Simulation summary

When Ni2B (dinickel boride) (No. 140) (ε_biax = +2% in the (001) plane) is calculated with DFT-r2SCAN, the a is 5.026 angstrom, the c is 4.138 angstrom, the calculated density is 8.146 g/cm^3, the average distance from each atom to its closest neighbor is 2.115 angstrom, the smallest first-neighbour distance of boron is 2.069 angstrom and the maximum distance from B to its first-shell neighbors is 2.138 angstrom. In the lab, unstrained Ni2B (I4/mcm) shows a = 4.99 Å and a density of 7.9 g/cm³ (298 K).
We ran DFT-HSE06 on MgY2Rh2 (Immm) and found that its lowest optical phonon frequency at Γ (imaginary shown as negative) is 94.61 1/cm.
When Na2HgSiS2Se2 (No. 42) is calculated with DFT-PBEsol (remark: without LO-TO splitting), the highest optical phonon frequency at Γ is 489 1/cm.
When NaAgSe (F-43m) is calculated with DFT-HSE06, the formation energy from the elements is -0.7 eV atom⁻¹.
When TaMoAuPt (No. 47) is calculated with DFT-r2SCAN, the calculated density is 17.24 g/cm^3, the average distance from each atom to its closest neighbor is 2.761 angstrom, the a is 3.852 angstrom, the b-axis lattice constant is 3.957 angstrom, the c is 4.227 angstrom and the average nearest-neighbor distance at the 12-coordinate Au site is 2.839 angstrom.
We ran PET-OMAD-S+D3(BJ) (machine-learned potential) on TlPS2Se2 (C2) and found that its V/N is 24 A^3/atom.
We ran r2SCAN+rVV10 on CaAu2F8 (No. 12) (remark: doubtful) and found that its hole eff. mass (directional harmonic avg.) is 4.754 m_0.
When NiLi3 (No. 123) is calculated with DFT-PBEsol, the calculated density is 2.321 g/cm^3, the average distance from each atom to its closest neighbor is 2.542 angstrom, the a is 2.598 angstrom, the c is 8.425 angstrom and the average distance from the Li site to its first coordination shell is 2.834 angstrom.
We ran MS-B86bl on Ba2IrZnO6 (Fm-3m) (remark: not the ground state) and found that its maximum site-projected spin moment is 1.489 Bohr magnetons.
When Mn2CoSn (No. 216) (+2% biaxial strain parallel to (111), zero out-of-plane strain) is calculated with SCAN, the density of states within about 0.2 eV of the Fermi energy is 0.212 states/eV per atom and the mean Fermi speed is 8.112 10⁵ m/s.
We ran DFT-r2SCAN on monoclinic disilver carbonate and found that its Θ_D (elastic) is 242.7 K.
We ran DFT-r2SCAN on AlBAs2 (No. 115) (ε_biax = +1.5% in the (001) plane) and found that its V/N is 18 A^3/atom.
We ran DFT-PBEsol on LiYPdSn (No. 216) and found that its electron effective mass is 0.63 m_0.
We ran MACE-MPA-0 (machine-learned potential) on Ag3CuAl4 (No. 123) and found that its V/N is 16 A^3/atom.
When Cu2CrInO4 (No. 12) is calculated with DFT-r2SCAN (remark: not the ground state), the V/N is 12 A^3/atom.
We ran HISS on ordered La2Ti2Si0.5Ge0.5O9 (No. 8) and found that its theoretical energy gap is 5.2 eV.
When ordered Hg0.2Mg0.8S (No. 119) is calculated with PET-MAD-S 1.6+D3(BJ) (machine-learned potential), the formation energy from the elements is -1.4 eV atom⁻¹.
We ran AM05 on InGa2Sb3 (No. 44) (remark: without LO-TO splitting) and found that its highest optical phonon frequency at Γ is 217 1/cm.
We ran rev-vdW-DF2 on Be2Sn2BiSb3 (No. 5) (remark: doubtful: it includes the strain energy of another functional's geometry) and found that its formation energy from the elements is 0.1 eV atom⁻¹.
We ran DFT-r2SCAN on ordered Cd0.8Zn0.2Se0.4Te0.6 (No. 160) and found that its hole eff. mass (directional harmonic avg.) is 0.230 m_0.
When Cd5Zn (No. 187) is calculated with DFT-HSE06, the theoretical energy gap is 0.0 eV.
We ran DFT-HSE06 on TiNiCuAl (No. 216) (at 8 GPa) and found that its density of states within about 0.2 eV of the Fermi energy is 0.308 states/eV per atom and its mean Fermi speed is 4.379 10⁵ m/s.
We ran MS0 on Ti3MoRu2 (No. 65) (remark: doubtful: it includes the strain energy of another functional's geometry) and found that its formation energy from the elements is -0.6 eV atom⁻¹.
We ran DFT-r2SCAN on ordered Na1.5Rb0.5AgBi (No. 6) and found that its lowest optical phonon frequency at Γ (imaginary shown as negative) is 42.89 1/cm.
We ran DFT-r2SCAN on ScZnAsO (No. 166) and found that its formation energy from the elements is -1.8 eV atom⁻¹.
We ran DFT-HSE06 on chalcopyrite AgGaSe2 (I-42d) (+2.4% uniaxial strain along [110], other dimensions held) and found that its theoretical energy gap is 1.3 eV. In experiments on unstrained AgGaSe2 (I-42d), the band gap is 1.83 eV.
When BaAg2GeSSe3 (P1) (-2% uniaxial strain along [100]) is calculated with PET-OMat-S (machine-learned potential), the E_strain is 1.266 meV per atom and the tension-positive uniaxial stress is -0.750 GPa.
We ran PBEsol+D3(BJ) on La2Al2S (No. 12) and found that its density of states within about 0.4 eV of the Fermi energy is 0.420 states/eV per atom.
When BaPtGa (No. 187) is calculated with BLYP, the K_0 is 49 GPa.
When ordered Ta0.75Nb0.25Se2 (No. 166) is calculated with BEEF-vdW, the formation energy from the elements is -0.8 eV atom⁻¹.
When ordered PbS0.5Se0.5 (No. 122) is calculated with DFT-PBEsol, the formation energy from the elements is -0.3 eV atom⁻¹.
We ran DFT-PBEsol on La2N (No. 164) and found that its V/N is 25 A^3/atom.